First-principles data

LaRh3B (Pm-3m) by LDA → average volume per atom 14.8 Å3/atom [expt.: volume = 15.27 Å³/atom (diffraction)]
ScGaAl2N4 (P-42m, tetragonal), +3.6% (001) biaxial strain by MACE-MPA-0 (machine-learned potential) → average volume per atom 12.2 Å3/atom